[DFT (r2SCAN)] LaYTa₂O₈ (P2) (remark: doubtful: it includes the strain energy of another functional's geometry): ΔEf = -3.57 eV atom⁻¹
[PBE+U] half-Heusler TaFeSb: elastic constant C44 = 72.19 GPa, VRH Poisson's ratio = 0.286, longitudinal wave speed cL in a polycrystal = 5.068 km s⁻¹, transverse wave speed cT in a polycrystalline solid = 2.773 km s⁻¹, Debye temperature from elastic wave velocities = 355.9 K
[rev-vdW-DF2] ordered PbTe₀.₅Se₀.₅ (Pmc2₁): volume per atom = 32.3 A^3/atom
[PBE+D3(BJ)] ordered Mo₀.₇₅W₀.₂₅S₂ (Imm2), ε_[100] = +1.5%, uniaxial: first-shell W bond distance (max.) = 2.412 angstrom, mean ε_trans = -0.270 %
[PBE+U] NaSr₃VO₆ (R-3c): net magnetization = 0.00 Bohr magnetons per atom
[DFT (PBE)] ordered Hf₀.₅Ti₀.₅N (Pmmn), ε_biax = -3% in the (001) plane: D(E) averaged from about 0.2 eV below to about 0.2 eV above EF = 0.355 states/eV per atom, total energy per atom referenced to zero strain = 34.20 meV atom⁻¹, average in-plane normal stress (+ tensile, − compressive) = -17.49 GPa
[DFT (PBEsol)] ScBiFe₂O₆ (R3): D(E) averaged from about 0.2 eV below to about 0.2 eV above EF = 0.508 states/eV per atom, DOS spin polarization near EF = -99.70 %, max. atomic spin moment ms = 3.561 Bohr magnetons
[DFT (PBE)] Tb₃GeCoSe₇ (P6₃): cell length a = 10.09 angstrom, lattice parameter c = 6.407 angstrom
[HSE06@PBE] WMo₃Se₂Te₆ (P3m1): calculated direct gap Eg,dir = 1.351 eV
[GFN1-xTB (tight binding)] Co₃PtSi₄ (R3), ε_[0001] = +2%, uniaxial: volume per atom = 12.7 A^3/atom
[HSE06@PBE] SnGeO4 (P-421m), +3% shear strain between [001] and [110]: calculated bandgap energy = 2.78 eV
[MACE-MPA-0 (machine-learned potential)] Sr₂ZrTiO₆ (Amm2): G_Hill = 46.63 GPa, polycrystalline Young's modulus (Hill) = 124.2 GPa, VRH Poisson's ratio = 0.332, longitudinal wave speed cL in a polycrystal = 6.125 km s⁻¹, transverse wave speed cT in a polycrystalline solid = 3.075 km s⁻¹, Debye temperature from elastic wave velocities = 427.9 K
[DFT (PBEsol)] spinel MgSc2Se4 (Fd-3m): volume per atom = 24.3 A^3/atom
[DFT (PBEsol)] YSc₂InN₄ (P4mm), ε_biax = -1.5% in the (001) plane: lowest zone-centre optic mode frequency (negative when imaginary) = 107.9 cm⁻¹
[PBE+U] Sr₂MnNbO₆ (I4/mmm): volume per atom = 13.0 A^3/atom
[DFT (PBE)] ordered PbS₀.₅Se₀.₅, ultrathin sheet: calculated bandgap energy = 1.34 eV
[DFT (PBEsol)] norsethite BaMgC₂O₆ (R-3m): cell length a = 5.029 angstrom, lattice parameter c = 16.44 angstrom, ρ_calc = 3.896 g/cc, avg. NN distance rNN = 1.529 angstrom [observed: a = 5.022, c = 16.752 Å (X-ray diffraction); BaMgC2O6 (norsethite, R32): density 3.838 g/cm³ (298 K, X-ray)]
[GW (G0W0 from PBEsol)] CdZn₂S₃ (P3m1), ε_biax = -2.4% in the (0001) plane: calculated direct gap Eg,dir = 2.146 eV
[GFN1-xTB (tight binding)] ordered W₀.₇₅Mo₀.₂₅S₂ (Pmm2), ε_biax = +1.6% in the (010) plane, all other strains zero: hole effective mass mh* harmonically averaged over directions = 0.824 m_0, total energy per atom referenced to zero strain = 6.122 meV atom⁻¹, average in-plane normal stress (+ tensile, − compressive) = 3.468 GPa
[DFT (PBE)] Ga₃P₂As (P3m1), at the lattice parameters of In₃P₂As (remark: without LO-TO splitting): top zone-centre optical mode = 270 cm⁻¹
[HSE06@PBE] LaLuGeI₂, ultrathin sheet, in-plane εxx = εyy = -1.2%: calculated bandgap energy = 0.51 eV
[PBE+U] Rb₂CrSn₃O₉ (P6₃/mmc): net magnetization = 0.13 Bohr magnetons per atom
[DFT (PBEsol)] ThAu₂Ge₂ (P4/nmm): ΔEf = -0.52 eV atom⁻¹
[SevenNet-0 (machine-learned potential)] In4AlAs5 (I-4): G_Hill = 19.57 GPa, polycrystalline Young's modulus (Hill) = 51.42 GPa, elastic constant C11 = 69.55 GPa, elastic constant C12 = 33.29 GPa, elastic constant C13 = 35.45 GPa, elastic constant C33 = 66.95 GPa
[DFT (PBEsol)] SrAuMnAs2 (I-4m2): volume per atom = 20.9 A^3/atom
[PET-OMAD-S (machine-learned potential)] NbBSi₂ (R3m): volume per atom = 13.5 A^3/atom
[BLYP] PbMgSSe (R3m): ΔEf = -1.06 eV atom⁻¹
[PET-OMAD-S (machine-learned potential)] spinel Y2CdS4 (Fd-3m), +0.5% biaxial strain in the (001) plane: total energy per atom referenced to zero strain = 0.259 meV atom⁻¹, average in-plane normal stress (+ tensile, − compressive) = 0.349 GPa
[DFT (LDA)] PtCd2Zn (P4/mmm), +1% uniaxial strain along [001]: volume per atom = 16.7 A^3/atom
[DFT (r2SCAN)] Ba₂InVO₆ (P4/mmm), at the lattice parameters of Ba₂InNbO₆: avg. NN distance rNN = 2.162 angstrom, average nearest-neighbor distance at the 6-coordinate V site = 1.978 angstrom
[DFT (PBEsol)] CdZnSn₂O₆ (R3) (remark: doubtful: it includes the strain energy of another functional's geometry): ΔEf = -1.53 eV atom⁻¹
[HSE06@PBE] Zn4SnGeSi2N8 (P1): calculated bandgap energy = 3.25 eV